Simulation summary

According to GGA-PBEsol, zinc-blende gallium(III) arsenide (F-43m, No. 216) ([001] axis strained uniaxially by +3%) (remark: without LO-TO splitting) has a highest optical phonon frequency at Γ of 264 cm⁻¹. Measurements on unstrained GaAs (F-43m) find a highest zone-centre phonon of 267.5 cm⁻¹ (zone-centre TO phonon).